{"formula": "La3Ga5ZrO14", "sg": "P321", "xc": "a fit to the RPA's screening (on r2SCAN's bands)", "screening parameter [Å⁻¹]": 1.40}
{"formula": "orpiment (arsenic trisulfide)", "xc": "r2SCAN+D4", "incompressibility [GPa]": 19, "experiment": "bulk modulus 13.3 GPa (monoclinic alpha (orpiment), 300 K, high-pressure powder XRD)"}
{"formula": "Ir7Pt", "sg": "Fm-3m", "xc": "r²SCAN", "net magnetization [μ_B/atom]": 0.0}
{"formula": "SrCaZn", "sg": "P4/nmm", "xc": "r²SCAN", "rigidity modulus [GPa]": 14, "E-modulus [GPa]": 35}
{"formula": "SrZn2O3", "sg": "Pmn2_1", "xc": "HSE", "volume per atom [A^3/atom]": 14}
{"formula": "MnZnGe", "sg": "P4/nmm", "xc": "r²SCAN", "volume per atom [A^3/atom]": 16}
{"formula": "ScTi2N2", "sg": "R-3m", "xc": "r²SCAN", "⟨γ⟩_Wulff [J m-2]": 1.67, "proportion of the equilibrium particle surface occupied by the dominant facet type [%]": 89.8, "flatness of the Wulff construction": 1, "elongation of the equilibrium crystal shape": 1.11, "Wadell sphericity of the Wulff polyhedron": 0.82, "nanoparticle formation energy (size 5 nm) [eV atom⁻¹]": -1.517}
{"formula": "C15 GdNi2(100) slab", "xc": "r²SCAN", "γ_surf [J m-2]": 1.5}
{"formula": "Cs3AuSi4", "sg": "Pmmn", "xc": "r²SCAN", "net magnetization [μ_B/atom]": 0.0}
{"formula": "KAg2Te2", "sg": "P21/m", "xc": "r2SCAN+rVV10", "net magnetization [μ_B/atom]": 0.0}
{"formula": "Ca2BeSi2O7", "sg": "P-42_1m", "xc": "r²SCAN", "mass density [g/cc]": 3.12, "signed distance to the hull of all other phases (positive above) [meV per atom]": -11, "cohesive energy per atom [eV atom⁻¹]": 6.34, "experiment": "density 3.03 g/cm³ (gugiaite)"}
{"formula": "PbLa2O2(103) slab", "sg": "I4/mmm", "xc": "r²SCAN", "WF [eV]": 2.9}
{"formula": "Hf2TcCo", "sg": "Fm-3m", "xc": "r²SCAN", "incompressibility [GPa]": 174}
{"formula": "Mn6ZnGaN2", "sg": "Fm-3m", "xc": "r²SCAN", "ΔH_f [eV atom⁻¹]": -0.4}
{"formula": "cesium tetraperoxotungstate", "sg": "P2_1/c", "xc": "HSE", "calculated smallest direct band-gap energy E_g,dir [eV]": 4.25}
{"formula": "La36W5O66(SO6)", "sg": "P-1", "xc": "r²SCAN", "net magnetization [μ_B/atom]": 0.0}
{"formula": "ordered Na0.875Li0.125SrMnH6(100) slab", "sg": "Cm", "xc": "r²SCAN", "γ_surf [J m-2]": 0.4}
{"formula": "CaPdZn", "sg": "Pnma", "xc": "BEEF-vdW", "mass density [g/cc]": 5.55, "D(E_F) [per eV per atom]": 0.41}
{"formula": "lutetium tantalate", "sg": "P2/c", "case": "Ta_Lu defect", "xc": "the study of a defect (r2SCAN, against HSE06's band edges)", "defect formation energy for a midgap Fermi level, minimized over the allowed atomic chemical potentials [eV]": -1.34}
{"formula": "YSc2N3", "sg": "P-3m1", "xc": "r²SCAN", "effective static dielectric constant seen by a point charge": 59.2}
{"formula": "ordered GeSe0.5S0.5", "sg": "P2_1/m", "xc": "r2SCAN+D4", "incompressibility [GPa]": 27}
{"formula": "Sc3MnC4", "sg": "Immm", "xc": "r²SCAN", "rigidity modulus [GPa]": 133, "E-modulus [GPa]": 315}
{"formula": "As2Se6S", "sg": "C2/m", "xc": "r2SCAN+D4", "net magnetization [μ_B/atom]": 0.0}
{"formula": "Cd2Sn2SbP3", "sg": "C2", "xc": "r²SCAN", "ΔH_f [eV atom⁻¹]": -0.1}
{"formula": "lead fluoride", "sg": "Fm-3m", "xc": "r2SCAN+rVV10", "net magnetization [μ_B/atom]": 0.0}
{"formula": "Ti3Zn3O", "sg": "Fd-3m", "xc": "GGA-PBEsol", "incompressibility [GPa]": 151}
{"formula": "LiIn", "sg": "Fd-3m", "case": "(311) surface", "xc": "r²SCAN", "WF [eV]": 3.8}
{"formula": "FeCo4Ni8", "sg": "C2/m", "xc": "r²SCAN", "rigidity modulus [GPa]": 92, "E-modulus [GPa]": 241}
{"formula": "Ta3Al2N(211) slab", "sg": "P4_132", "xc": "r2SCAN+rVV10", "WF [eV]": 3.9}
{"formula": "Mg2Pt(101) slab", "sg": "I4/mcm", "xc": "r²SCAN", "WF [eV]": 3.9}
{"formula": "Re2Al", "sg": "I4/mmm", "xc": "RPBE", "remark": "on (110)", "C_dl (RPBE) [μF/cm²]": 15.6, "potential of zero charge (RPBE) [V]": -0.17}
{"formula": "Sr2La2O5", "sg": "Cmce", "xc": "an estimate of Ce³⁺'s light (r2SCAN+U ΔSCF and a learned potential's force constants)", "estimated ΔE_Stokes(Ce³⁺) [eV]": 0.30, "estimated PL linewidth of each Ce(III) doublet component at T = 300 K [meV]": 230}